DFT results

anatase TiO2 (I41/amd), -1.6% biaxial strain in the (100) plane by CHGNet 0.3.0 (machine-learned potential) → volume 12 Å³/atom; vs experiment: unstrained TiO2 (I41/amd): volume = 11.36 Å³/atom (diffraction)
Ti2CuAl (P3m1) by r2SCAN → volume 15 Å³/atom
LuAu3Al7 (R-3c), uniaxially strained by -0.5% along [11-20] by PBE → volume 18 Å³/atom; vs experiment: unstrained LuAu3Al7 (R-3c): volume = 17.52 Å³/atom (diffraction)
MgCdTe2 (P-4m2), uniaxially strained by -0.8% along [001] by PBE → volume 35 Å³/atom
HfS2 (P21/c) by PET-MAD-S 1.6 (machine-learned potential) → volume 20 Å³/atom
Cd3Zn3S5Se (P3m1), uniaxially strained by +3% along [11-20] by LDA → volume 22 Å³/atom
Al3NPAs (P3m1) by LDA → volume 17 Å³/atom
tetragonal SrRuO3 (I4/mcm), uniaxially strained by +2.4% along [110] by MACE-MPA-0 (machine-learned potential) → volume 13 Å³/atom; vs experiment: unstrained SrRuO3 (Pnma): volume = 12.08 Å³/atom (diffraction)